First-principles data

Ni in Fm-3m by LDA → DOS within ~0.2 eV of E_F 1.702 states/eV per atom, mean magnitude of the group velocity on the Fermi surface 2.810 10⁵ m/s, spin polarisation near the Fermi level -78.75 %, highest spin moment of any atom 0.605 μ_B, polycrystalline shear modulus in the Voigt-Reuss-Hill approximation 112.6 GPa, Hill-averaged Young's modulus 295.1 GPa; vs measured: ordered moment = 0.62 μB (for Ni, neutron scattering), shear modulus = 76 GPa (typical value), Young's modulus = 199.5 GPa (fcc)
AuCd3 in Pm-3m, -1.6% biaxial strain in the (001) plane by vdW-DF-cx → DOS within ~0.2 eV of E_F 0.279 states/eV per atom
TaTiPd2Si4 in Pm, at 2.5 GPa by r2SCAN → DOS within ~0.2 eV of E_F 0.328 states/eV per atom
K2MoCl6 (potassium hexachloromolybdate(IV)) in Fm-3m, +2.25% biaxial strain in the (111) plane by PBEsol → DOS within ~0.2 eV of E_F 0.566 states/eV per atom, spin polarisation near the Fermi level 100 %, highest spin moment of any atom 1.562 μ_B, energy relative to the unstrained structure 1.247 meV/atom, direction-averaged in-plane stress σ_ip (positive for tension) 0.642 GPa
PtNiGe2 in Pmn21, -0.5% biaxial strain in the (001) plane by PBEsol → DOS within ~0.2 eV of E_F 0.333 states/eV per atom, energy relative to the unstrained structure 0.589 meV/atom, direction-averaged in-plane stress σ_ip (positive for tension) -1.059 GPa
La2WS6 in R-3, at 4.5 GPa by RPBE (remark: doubtful) → DOS within ~0.2 eV of E_F 0.187 states/eV per atom
Hf2TiNbN4 in R3m, +2% biaxial strain in the (0001) plane by PBE → DOS within ~0.2 eV of E_F 0.402 states/eV per atom
CoCu2Al3 in Fmm2, at 10 GPa by LDA (VWN) → DOS within ~0.2 eV of E_F 0.457 states/eV per atom